Compound & Symmetry & Case & Theory & Remark & Result & expt. \\
\hline
Ge3 Si2 Sn1(112̄0) surface & P3m1 & slab thickness 8.0 Å, H-passivated & r2SCAN meta-GGA & - & calculated band gap 1.4 eV & - \\
sodium iron arsenide & P4/nmm & - & TPSS & doubtful & average DOS within approximately ±0.4 eV of the Fermi level 0.611 states/eV per atom & - \\
Cd1 Pb1 S1 Se1 & R3m & - & PET-OMAD-S (machine-learned potential) & - & enthalpy of formation -0.5 eV/atom & - \\
Hg1 Se1 Te1 Zn1 & R3m & Cu-for-Zn substitution (CuZn), 1-in-7 replacement & DFT (PBEsol) & - & unit-cell parameter a 4.290 Å; cell length c 21.05 Å; average distance from the impurity site to the 4 nearest atoms 2.493 Å; change in average atomic volume -1.150 % & - \\
magnesium oxide & - & - & PBE0@PBE & - & calculated band gap 7.2 eV & band gap 7.8 eV \\
Al2 As1 In1 Sb2(100) surface & I4̄m2 & 8.6 Å thick film & PBEsol+D3(BJ) & - & calculated band gap 0.6 eV & - \\
strontium europium magnesium antimonide SrEuMg₄Sb₄ & P2/m & Ge-for-Sb substitution (GeSb) (site 1 of 2), Ge doping level: 25% & DFT (PBEsol) & - & unit-cell parameter a 7.553 Å; unit-cell parameter b 4.587 Å; cell length c 8.024 Å; average distance from the impurity site to the 4 nearest atoms 2.727 Å; change in average atomic volume -4.176 % & - \\
cadmium zinc telluride CdZn₂Te₃ & I4̄m2 & (100) facet, 8.8 Å thick film & MACE-MPA-0 (machine-learned potential) & - & E_surf 0.2 J/m² & - \\
tetrataenite (FeNi) & - & (110) facet, 5.2 Å thick film & DFT (PBEsol) & - & total magnetic moment per atom 1.8 μB/atom & - \\
Na2ClBr & R-3m & (11-20) surface, 8.0 Å film & HSE06@PBE & - & IP 7.0 eV & - \\
RbZnBr3 & P63/mmc & - & DFT (PBEsol) & - & ρ 4.399 g/cm³; ⟨dNN⟩ 2.816 Å; unit-cell parameter a 7.346 Å; cell length c 6.310 Å; avg. distance from Rb to its 12 NNs 3.752 Å & - \\
indium gallium phosphide InGaP₂ & Cm & Se-for-P substitution (SeP) (site 2 of 6), 1-in-18 replacement & AM05 & doubtful: it includes the strain energy of another functional's geometry & substitution energy 0.6 eV & - \\
rhombohedral LaAlO3 & R-3c & (11-20) surface, 8.1 Å film & DFT (PBE) & - & E_surf 1.2 J/m² & - \\
strontium calcium bromide SrCaBr₄ & R3̄m & - & DFT-LDA & - & calculated smallest valence-to-conduction band gap at the same k-point 4.191 eV & - \\
titanium cobalt nickel silicide TiCoNiSi₆ & I4mm & - & DFT-LDA & - & atomic volume 14 Å³ per atom & - \\
cesium barium antimonide CsBaSb₄ & Pm & neutral Cs antisite on the Ba site (CsBa), 36-atom simulation cell, with respect to the elemental phases & DFT-LDA & doubtful: it includes the strain energy of another functional's geometry & E_form 1.6 eV & - \\